DFT results

* Be1 O4 P1 Rb1 [Pna2_1]: r2SCAN meta-GGA electronic part of the relative permittivity at the r²SCAN level 2.44
* double perovskite Pb2MgTeO6 [Fm-3m]: r2SCAN meta-GGA electronic part of the relative permittivity at the r²SCAN level 5.11
* Ag1 F3 [P6_122]: r2SCAN meta-GGA electronic part of the relative permittivity at the r²SCAN level 6.37
* B2 Cd1 O4 [Ama2]: r2SCAN meta-GGA electronic part of the relative permittivity at the r²SCAN level 3.40
* pyrite-type MgTe2: r2SCAN meta-GGA electronic part of the relative permittivity at the r²SCAN level 8.77
* B2 Be1 F8 [P-4]: r2SCAN meta-GGA electronic part of the relative permittivity at the r²SCAN level 1.75
* Pb2CdF6 [Immm]: r2SCAN meta-GGA electronic part of the relative permittivity at the r²SCAN level 3.05
* SrLa2O3(O2) [P63/mmc]: r2SCAN meta-GGA electronic part of the relative permittivity at the r²SCAN level 3.94
* Cl6 Pb1 Rb2 [Fm-3m]: r2SCAN meta-GGA electronic part of the relative permittivity at the r²SCAN level 3.17
* O5 V2 [Cmcm]: r2SCAN meta-GGA electronic part of the relative permittivity at the r²SCAN level 4.10; vs experiment: O5 V2 (Pmmn): electronic permittivity = 4
* PbSn3O8 [Pmn21]: r2SCAN meta-GGA electronic part of the relative permittivity at the r²SCAN level 4.73
* Na2 O4 Si1 Zn1 [Pc]: r2SCAN meta-GGA electronic part of the relative permittivity at the r²SCAN level 2.64
* Ag4 As1 Cl1 O4 [I-4]: r2SCAN meta-GGA electronic part of the relative permittivity at the r²SCAN level 4.87
* Cl4 Cs1 Li3 [I-4m2]: r2SCAN meta-GGA electronic part of the relative permittivity at the r²SCAN level 2.55
* La1 Se2 Tl1 [R-3m]: r2SCAN meta-GGA electronic part of the relative permittivity at the r²SCAN level 7.04
* Be1 Ca2 N2 [Ibam]: r2SCAN meta-GGA electronic part of the relative permittivity at the r²SCAN level 5.76
* LuAlO3 [R3c]: r2SCAN meta-GGA electronic part of the relative permittivity at the r²SCAN level 3.87
* Ga4 Hg3 Se9 [C2]: r2SCAN meta-GGA electronic part of the relative permittivity at the r²SCAN level 8.03
* Na2CaO2 [Cc]: r2SCAN meta-GGA electronic part of the relative permittivity at the r²SCAN level 3.02
* Sr(OH)2·H2O [Pmc2_1]: r2SCAN meta-GGA electronic part of the relative permittivity at the r²SCAN level 2.67
* Cl2 Li5 N1 [Immm]: r2SCAN meta-GGA electronic part of the relative permittivity at the r²SCAN level 3.19
* rhombohedral MoS2: r2SCAN meta-GGA electronic part of the relative permittivity at the r²SCAN level 11.75; vs experiment: MoS2 (P63/mmc): electronic permittivity = 15.2 (single crystal, in the basal plane, oscillator fit to polarized infrared reflectance)
* Ba1 Mg1 O4 Si1 [P6_3]: r2SCAN meta-GGA electronic part of the relative permittivity at the r²SCAN level 2.79
* BaHfN2 [P4/nmm]: r2SCAN meta-GGA electronic part of the relative permittivity at the r²SCAN level 6.50
* Na1 S2 Sc1 [Fd-3m]: r2SCAN meta-GGA electronic part of the relative permittivity at the r²SCAN level 5.58
* O10 Si3 Ti2 [Fdd2]: r2SCAN meta-GGA electronic part of the relative permittivity at the r²SCAN level 3.41
* Li4 Rb2 Te3 [I4/mmm]: r2SCAN meta-GGA electronic part of the relative permittivity at the r²SCAN level 4.24
* Mo1 P4 Si2 [P6_3/mmc]: r2SCAN meta-GGA electronic part of the relative permittivity at the r²SCAN level 11.89
* cotunnite-type PbF2: r2SCAN meta-GGA electronic part of the relative permittivity at the r²SCAN level 3.44; vs experiment: PbF2 (phase not stated): electronic permittivity = 3.08
* Ba2 N1 O3 Ta1 [Cmme]: r2SCAN meta-GGA electronic part of the relative permittivity at the r²SCAN level 5.31
* Ca1 H5 Mg1 Rh1 [P4/nmm]: r2SCAN meta-GGA electronic part of the relative permittivity at the r²SCAN level 6.70
* Na1 Sb1 Se2 [R-3m]: r2SCAN meta-GGA electronic part of the relative permittivity at the r²SCAN level 10.63